DFT results

- ZrB12 (Fm-3m): r²SCAN isotropic Young's modulus 499 GPa
- orthorhombic calcium metagermanate perovskite: r²SCAN isotropic Young's modulus 291 GPa, elastic constant C11 347 GPa, elastic constant C12 126 GPa, elastic constant C13 114 GPa, elastic constant C33 345 GPa, elastic constant C44 131 GPa
- filled skutterudite PrFe4P12: r²SCAN isotropic Young's modulus 309 GPa
- Bi12TiO20 (I23): r²SCAN isotropic Young's modulus 81.2 GPa, elastic constant C11 126 GPa, elastic constant C33 126 GPa, elastic constant C44 23.6 GPa, elastic constant C66 23.6 GPa; vs expt.: C11 112 GPa (295 K, piezoelectric resonance), C44 25 GPa (295 K, piezoelectric resonance)
- TlSe-type thallium indium selenide: r²SCAN isotropic Young's modulus 35.9 GPa, isotropic Poisson's ratio 0.279, elastic constant C11 41.6 GPa, elastic constant C12 15.6 GPa, elastic constant C13 14.4 GPa, elastic constant C33 80.2 GPa; vs expt.: C11 42.11 GPa (single crystal, ultrasonic pulse-echo overlap), C12 12.59 GPa (single crystal, ultrasonic pulse-echo overlap), C13 8.93 GPa (single crystal, ultrasonic pulse-echo overlap), C33 83.54 GPa (single crystal, ultrasonic pulse-echo overlap)